DFT (PBE) gives Rb$_{4}$Sb$_{3}$Br$_{3}$ (Cm) a volume of 43 A^3/atom. r2SCAN meta-GGA gives a 2D slab of PbHfPBr a workfunction of 4.1 eV. PET-MAD-S 1.6 (machine-learned potential) predicts that CsTe2Se6 (R-3m) has a volume of 36 A^3/atom. r2SCAN meta-GGA gives Zn5SSe2Te2 (Imm2) a d$_{max}$ from Te to its first coordination shell of 2.604 angstrom. DFT (PBEsol) gives NbAs (I41md) (-2% biaxial strain in the (001) plane) a lowest zone-center optical phonon frequency (negative if imaginary) of 150.7 cm-1. As measured, SiSe2 (Ibam) has a volume of 28.25 Å³/atom (diffraction). r2SCAN meta-GGA predicts that SiSe$_{2}$ (P6$_{2}$22) has a volume of 32 A^3/atom. r2SCAN meta-GGA predicts that Mg$_{3}$SeTe$_{2}$ (Imm2) (+0.75% isotropic strain within the (010) plane) (remark: without LO-TO splitting) has a highest-frequency Γ mode without LO–TO splitting of 282 cm-1. DFT (PBE) gives PbGe$_{7}$ (P3m1) (+2% uniaxial deformation along [0001]) a N(E) within ~0.2 eV of E$_{F}$ of 0.158 states/eV per atom, a strain energy per atom of 3.396 meV/atom and a stress along the uniaxial loading direction (positive for tension) of 2.023 GPa. r2SCAN meta-GGA predicts that W3MoO12 (Pmm2) (+1.6% biaxial strain in the (001) plane) has a strain energy per atom of 9.895 meV/atom and a mean biaxial stress (tension positive) of 7.095 GPa. DFT-LDA gives Sn5OS4 (I4/mmm) a volume of 22 A^3/atom. mBJ gives Cd2Zn3S5 (R3m) a theoretical minimum direct band gap of 2.983 eV. r2SCAN meta-GGA gives Ta2Nb3C5 (R-3m) a volume of 11 A^3/atom. CHGNet 0.3.0 (machine-learned potential) gives Hf$_{3}$Ge$_{2}$ (P4/mbm) (-3% isotropic strain within the (110) plane) a strain energy per atom of 14.26 meV/atom and a mean biaxial stress (tension positive) of -4.099 GPa. Measurements on unstrained Ga2O3 (C2/m) find a band gap of 4.9 eV (bulk). GW (G0W0 from PBE) gives Ga$_{2}$O$_{3}$ (R3m) (constrained to the Al$_{2}$O$_{3}$ lattice) a theoretical band gap E$_{g}$ of 5.0 eV. HSEsol predicts that Ga$_{3}$InAl$_{2}$N$_{3}$Sb$_{3}$ (P31m) has a theoretical band gap E$_{g}$ of 0.0 eV. DFT (PBEsol) gives PtSTe (R3m) a N(E) within ~0.2 eV of E$_{F}$ of 0.619 states/eV per atom and a Fermi-surface average of v$_{F}$ of 3.361 10⁵ m/s. DFT (PBE) predicts that a 2D slab of CrPS$_{4}$ has an E$_{vac}$ − E$_{CBM}$ of 5.0 eV. PBE+D3(BJ) predicts that Re$_{2}$SSe$_{3}$ (P$\bar{6}$m2) has a ΔH$_{f}$ of -0.2 eV per atom. HSE06 hybrid DFT gives a 2D slab of GaIn$_{3}$Te$_{2}$Se$_{2}$ (+1% in-plane uniaxial strain perpendicular to the shortest lattice vector) a theoretical band gap E$_{g}$ of 2.1 eV. In experiments on Au (Fm-3m), the bulk modulus is 165 GPa. DFT (PBEsol) predicts that Au has a compression modulus of 175 GPa. Experimentally, InTe (I4/mcm) has a Debye temperature of 169 K (single crystal, calorimetric, T^3 term of the specific heat). DFT-LDA gives InTe (I4/mcm) an elastic tensor component C$_{44}$ of 18.26 GPa, a Poisson's ratio from the Hill-averaged bulk and shear moduli of 0.256, a longitudinal wave velocity of the polycrystalline aggregate of 2.822 km/s, a v$_{t}$ (polycrystal) of 1.617 km/s and a θ$_{D}$ from elastic constants of 172.0 K. Experiment gives CoPd (phase not stated) a saturation moment per atom of 1.16 μB. DFT (PBE) gives CoPd (P4/mmm) a net spin moment of 1.2 μ_B/atom. PET-OMat-S (machine-learned potential) predicts that Sn$_{2}$AuCo$_{2}$Cu (P$\bar{3}$m1) has a compression modulus of 131 GPa. PET-OMat-S (machine-learned potential) predicts that GaMnY (P4/nmm) has a compression modulus of 63 GPa. DFT (PBEsol) predicts that BaI2 (Fm-3m) has a static relative permittivity of 9. DFT (PBE) predicts that GeSn2N4 (I-42d) (at 16 GPa) has a lowest zone-center optical phonon frequency (negative if imaginary) of 87.38 cm-1. DFT (PBEsol) predicts that Hf$_{2}$SnSiO$_{8}$ (Cmm2) has a m$_{h}$* (harmonic average over directions) of 1.965 m_0. r2SCAN meta-GGA predicts that a sheet of In3GaSe3S (remark: without LO-TO splitting) has a highest-frequency Γ mode without LO–TO splitting of 299 cm-1. In experiments on unstrained BiSe (P-3m1), a = 5.99 Å (298 K) and the density is 7.98 g/cm³. PBE+D3(BJ) gives nevskite (BiSe) (P$\bar{3}$m1) (-0.8% isotropic strain within the (0001) plane) an a-axis lattice constant of 4.187 angstrom, a c-axis lattice parameter of 22.77 angstrom, a volumetric mass density of 8.300 g/cm^3, an avg. NN distance r$_{NN}$ of 2.926 angstrom, a smallest first-neighbour distance of bismuth of 2.862 angstrom and a d$_{max}$ from Bi to its first coordination shell of 3.402 angstrom. r2SCAN meta-GGA predicts that Ni$_{4}$PtCoFe$_{4}$ (Pm) (+4.5% isotropic strain within the (001) plane) has a net spin moment of 1.7 μ_B/atom. Measurements on unstrained Ga2BaAs2 (P21/c) find a volume of 25.62 Å³/atom (200 K, diffraction). PET-OMAD-S (machine-learned potential) predicts that Ga$_{2}$BaAs$_{2}$ (P2$_{1}$/c) (-1.5% isotropic strain within the (010) plane) has a volume of 25 A^3/atom. DFT (PBE) predicts that Mg$_{3}$HgS$_{3}$Se (P3m1) (constrained to the HgCd$_{3}$S$_{3}$Se lattice) has a compression modulus of 34 GPa.